DFT results

GGA-PBE predicts that ordered Mg₀.₅Zn₀.₅F₂ [I4₁/a, No. 88] has a formation enthalpy of -2.8 eV per atom.

LDA predicts that a sheet of HfNbSeSTe2 (+1.2% uniaxial strain in its plane, at right angles to a shortest lattice vector) has a work function Φ of 5.0 eV.

GGA-PBE predicts that TiBrCl [P4/nmm, No. 129] has an atomic volume of 23 A^3/atom.

GGA-PBE gives SnSi₂O₆ [C2, No. 5] (-1.5% strain applied along the [100] axis) a lattice constant a of 9.223 Å, a cell parameter along the b axis of 4.975 Å, a c of 5.795 Å, a crystallographic density D_x of 3.384 g/cm3, an average distance from each atom to its closest neighbor of 1.669 Å and a shortest Sn nearest-neighbour distance of 1.952 Å.

r²SCAN predicts that PdPb₂ [I4/mcm, No. 140] (+3% strain applied along the [001] axis) has a lattice constant a of 6.873 Å, a c of 6.084 Å, a crystallographic density D_x of 12.04 g/cm3, an average distance from each atom to its closest neighbor of 2.984 Å, a shortest Pb nearest-neighbour distance of 2.984 Å and a first-shell Pb bond distance (max.) of 3.794 Å. Experiment gives unstrained PdPb2 (CuAl2 type, I4/mcm) a = 6.849, c = 5.833 Å (X-ray diffraction).

PET-OMat-S (machine-learned potential) predicts that α-NiS [P6₃/mmc, No. 194] (-1.2% (112̄0) biaxial strain) has an atomic volume of 13 A^3/atom. In experiments on unstrained NiS (P63/mmc), the volume is 13.60 Å³/atom (diffraction).

PBE0@PBE gives ordered Sn₀.₅Ge₀.₅N [Ima2, No. 46] (-1% (001) biaxial strain) a calculated direct gap E_g,dir of 2.809 eV.

MACE-MPA-0 (machine-learned potential) gives Zr₅NbN₆ [P3̄m1, No. 164] a minimum optical phonon frequency ω_min at the Γ point (imaginary modes negative) of 68.01 cm⁻¹.